{"compound": "ZrPtSe2Te2", "space_group": "P3m1", "system": "+0.75% uniaxial strain along [11-20]", "method": "r2SCAN+D3(BJ)", "remark": "without LO-TO splitting", "highest-frequency Γ mode without LO–TO splitting [cm-1]": 241}
{"compound": "tetragonal CoCs2Cl5F", "space_group": "I4mm", "method": "r2SCAN meta-GGA", "remark": "doubtful: the run may have ended in a false, metastable or unconverged electronic or spin state", "near-Fermi-level density of states (DOS, window half-width ≈ 0.4 eV) [states/eV per atom]": 0.576, "spin polarization near the Fermi level [%]": -64.46}
{"compound": "orthorhombic PtAsO2F6", "space_group": "Cmmm", "method": "rVV10", "lowest zone-center optical phonon frequency (negative if imaginary) [cm-1]": -114.5}
{"compound": "orthorhombic Mg2GeO4", "space_group": "Imma", "method": "DFT (PBEsol)", "cell volume per atom [Å³ per atom]": 10.4, "measured": "Mg2GeO4 (Fd-3m): volume = 10.01 Å³/atom (diffraction)"}
{"compound": "monoclinic ordered Ba0.25Sr0.75ZnO2", "space_group": "Pm", "method": "r2SCAN meta-GGA", "remark": "doubtful", "hole eff. mass (directional harmonic avg.) [m_0]": 1.742}
{"compound": "Ni5Ag", "space_group": "P4/mmm", "method": "PET-OMat-S (machine-learned potential)", "lowest zone-center optical phonon frequency (negative if imaginary) [cm-1]": 84.95}
{"compound": "tetragonal ZnMg5O6", "space_group": "P4/mmm", "system": "at a pressure of 3 GPa", "method": "rigid-ion Morse (force field)", "cell volume per atom [Å³ per atom]": 9.3}
{"compound": "cubic Rh3Nb", "space_group": "Pm-3m", "system": "-1.5% (110) biaxial strain", "method": "r2SCAN-L", "cell volume per atom [Å³ per atom]": 14.4, "measured": "unstrained Rh3Nb (Pm-3m): volume = 14.43 Å³/atom (diffraction)"}
{"compound": "orthorhombic PdFrH2", "space_group": "Cmcm", "method": "DFT (PBEsol)", "Θ_D (elastic) [K]": 128.4}
{"compound": "Ca6ZrSe8", "space_group": "Fm-3m", "system": "at 1 GPa", "method": "DFT (PBEsol)", "cell volume per atom [Å³ per atom]": 25.8}
{"compound": "orthorhombic SnPb4S3Se2", "space_group": "Imm2", "system": "-1% (100) biaxial strain", "method": "rev-vdW-DF2", "remark": "doubtful: the gap is so narrow that the bands may be crossed or inverted", "theoretical band gap E_g [eV]": 0.13}
{"compound": "monoclinic Ga2Al2GeO8", "space_group": "C2/m", "method": "DFT (PBEsol)", "total (electronic + ionic) dielectric constant": 9.9}